Simulation summary

C15 TaCo2 (Fd-3m)
functional: GGA-PBE
theoretical density: 13.01 g/cm^3
mean nearest-neighbor separation: 2.517 Å
a: 6.733 Å
mean distance between the cobalt site and the 6 closest atoms: 2.380 Å
lab value: a = 6.765 Å (MgCu2 type); TaCo2 (α, MgZn2 type, P63/mmc): density 12.73 g/cm³ (X-ray density, X-ray diffraction)

tetragonal Ta2Si (I4/mcm), +2% biaxial strain in the (100) plane, other dimensions held
functional: LDA
wavenumber of the lowest-lying optical phonon at the Brillouin zone centre (negative if imaginary): 97.56 1/cm

trigonal TiMoSe4 (P-3m1)
functional: PBE+D3(BJ)
computed energy band gap: 0.00 eV

rhodplumsite (Rh3Pb2S2), +1% biaxial strain in the (0001) plane
functional: GGA-PBEsol
average volume per atom: 18.8 Å^3/atom

As2O5 (Fdd2), +1.2% biaxial strain in the (100) plane
functional: HSE06@PBE
computed energy band gap: 4.00 eV

4H-SiC, -1.2% biaxial strain in the (0001) plane
functional: PET-OMAD-S (machine-learned potential)
average volume per atom: 10.1 Å^3/atom
lab value: unstrained SiC (24-layer polytype, R3m): volume 10.37 Å³/atom (diffraction)

trigonal AgAuCuSn (P3m1)
functional: PET-MAD-S 1.6 (machine-learned potential)
wavenumber of the lowest-lying optical phonon at the Brillouin zone centre (negative if imaginary): 39.06 1/cm

hexagonal InSbS2 (P-6m2)
functional: GGA-PBEsol
a: 3.641 Å
cell parameter along the c axis: 8.823 Å
theoretical density: 4.930 g/cm^3
mean nearest-neighbor separation: 2.691 Å

hexagonal MoReS4 (P-6m2)
functional: r2SCAN+rVV10
N(E) within ~0.2 eV of E_F: 0.544 states/eV per atom

trigonal Hf2VSnSe8 (P-3m1)
functional: PBE+D3(BJ)
a: 3.680 Å
cell parameter along the c axis: 23.82 Å
theoretical density: 6.885 g/cm^3
mean nearest-neighbor separation: 2.639 Å
smallest first-neighbour distance of hafnium: 2.659 Å
maximum distance from Hf to its first-shell neighbors: 2.661 Å

cubic SrSe (Fm-3m), +1.2% shear strain between [001] and [110]
functional: r²SCAN
remark: doubtful
effective mass of electrons: 0.39 m_0

trigonal MgZn7S6Se2 (P3m1), -1.5% biaxial strain in the (0001) plane
functional: r²SCAN
a: 3.822 Å
cell parameter along the c axis: 25.63 Å
theoretical density: 4.261 g/cm^3
mean nearest-neighbor separation: 2.342 Å
smallest first-neighbour distance of zinc: 2.319 Å
maximum distance from Zn to its first-shell neighbors: 2.445 Å